First-principles data

PBE+D3(BJ) gives Heusler LiAg₂In (Fm3̄m, no. 225) a formation energy from the elements of -0.24 eV atom⁻¹.

CHGNet 0.3.0 (machine-learned potential) predicts that L12 Pt3In (Pm-3m) has a bulk elastic modulus of 184 GPa.

GGA-PBEsol gives HfNbNO3 (P21) a V/N of 11.0 Å3/atom.

LAK gives HfLu (P-6m2) an electronic density of states near the Fermi level (within about 0.2 eV) of 1.098 states/eV per atom and a mean Fermi velocity ⟨vF⟩ of 3.057 10⁵ m/s.

LDA predicts that rutile SnO2 (P42/mnm) (+1.5% uniaxial strain along [001]) has a calculated band gap Eg of 1.20 eV. As measured, unstrained SnO2 (P42/mnm) has a band gap of 3.6 eV (300 K, optical).

PET-OMAD-S (machine-learned potential) predicts that trigonal Ga₂PAs (P3m1, no. 156) (same cell size and shape as In₂PAs) has a bulk elastic modulus of 23 GPa.

HSE06@PBE gives monoclinic ZnAl₂SiN₄ (Pm, no. 6) a calculated smallest valence-to-conduction band gap at the same k-point of 3.961 eV.

r2SCAN+D3(BJ) predicts that monoclinic Mo₄S₇Se (Cm, no. 8) (uniaxially strained by +1% along [010]) has a maximum distance from S to its first-shell neighbors of 2.410 angstrom and a strain averaged over the two transverse directions of -0.192 %.

HSE06@PBE gives orthorhombic HfZrO₄ (Cmmm, no. 65) (uniaxially strained by +3% along [100]) a calculated smallest valence-to-conduction band gap at the same k-point of 5.470 eV.

PET-MAD-S 1.6+D3(BJ) (machine-learned potential) gives orthorhombic Bi₂S₃ (Pnma, no. 62) a V/N of 25.0 Å3/atom. Measurements on Bi2S3 (Pnma) find a volume of 25.11 Å³/atom (diffraction).

GGA-PBE predicts that Mo11Fe2Ni13 (R-3m) has an a-axis lattice constant of 4.729 angstrom and a lattice parameter c of 51.60 angstrom.

CHGNet 0.3.0 (machine-learned potential) predicts that trigonal HgZn₂SeTe₂ (P3m1, no. 156) (external pressure of 4 GPa) (remark: doubtful: it relaxed to a cell whose proportions differ from the given one's by over 8%; without LO-TO splitting) has a highest optical phonon frequency at Γ of 198 cm-1.

LDA gives monoclinic CrPdOSe (Pm, no. 6) (uniaxially strained by +1.6% along [001], zero transverse strain) an electronic density of states near the Fermi level (within about 0.4 eV) of 0.662 states/eV per atom, a maximum atom-resolved spin moment of 1.761 Bohr magnetons, an elastic strain energy of 3.847 meV per atom and a stress along the uniaxial loading direction (positive for tension) of 5.704 GPa.

r²SCAN gives HfZrTi2O8 (Amm2) an a-axis lattice constant of 3.489 angstrom, a length of lattice vector b of 6.966 angstrom, a lattice parameter c of 10.36 angstrom, a crystallographic density Dx of 6.511 g/cm³ and a mean nearest-neighbour distance of 1.979 angstrom.

PBE+U gives NaLiMn2O3 (P212121) a net magnetic moment μ of 0.00 μ_B/atom.

GGA-PBE predicts that tetragonal Sr₂TaSnO₆ (P4/mmm, no. 123) (remark: doubtful) has an electronic density of states near the Fermi level (within about 0.2 eV) of 0.230 states/eV per atom.

GGA-PBE gives Pb2STe (Pm) a calculated band gap Eg of 0.55 eV.

GGA-PBEsol predicts that Ba-I has a crystallographic density Dx of 3.929 g/cm³, a mean nearest-neighbour distance of 4.224 angstrom, an a-axis lattice constant of 4.878 angstrom and an average distance from the Ba site to its 8 nearest neighbors of 4.224 angstrom. Experiment gives it a density of 3.595 g/cm³ (293 K) and a = 5.025 Å (cI2).

EAM (force field) gives monoclinic FeCo₅ (P2/m, no. 10) a V/N of 11.2 Å3/atom.

SevenNet-l3i5 (machine-learned potential) gives monoclinic Y₄SbO₄Cl (C2/m, no. 12) (remark: without LO-TO splitting) a highest optical phonon frequency at Γ of 494 cm-1.

GGA-PBE predicts that AuZn (P63/mmc) (remark: without LO-TO splitting) has a highest optical phonon frequency at Γ of 178 cm-1.

GGA-PBEsol predicts that monoclinic Pb₄SnTe₅ (C2/m, no. 12) has a formation energy from the elements of -0.36 eV atom⁻¹.

GGA-PBEsol gives monoclinic Zn₃Ag₅ (Pm, no. 6) (same cell size and shape as Au₃Ag₅) a calculated band gap Eg of 0.00 eV.

GGA-PBE predicts that tetragonal Ba₂HfMnO₆ (P4/mmm, no. 123) (remark: not the ground state) has a crystallographic density Dx of 7.334 g/cm³, a mean nearest-neighbour distance of 2.162 angstrom, an a-axis lattice constant of 4.122 angstrom, a lattice parameter c of 8.051 angstrom and an average distance from the Hf site to its 6 nearest neighbors of 2.082 angstrom.